awaruite (Ni3Fe); r2SCAN; atomic volume 10.8 Å³ per atom [lab value: volume = 11.14 Å³/atom (diffraction)]
Nb; HISS; density of states within about 0.4 eV of the Fermi energy 1.195 states/eV per atom
CaLa3Pt2 in Pmc21, (110) surface, 13.0 Å film; HSE06; density of states within about 0.2 eV of the Fermi energy 0.696 states/eV per atom
(001) Bi2CaO4 surface in C2/m, 6.1-Å-thick slab; vdW-DF3-opt2; calculated direct band gap 2.454 eV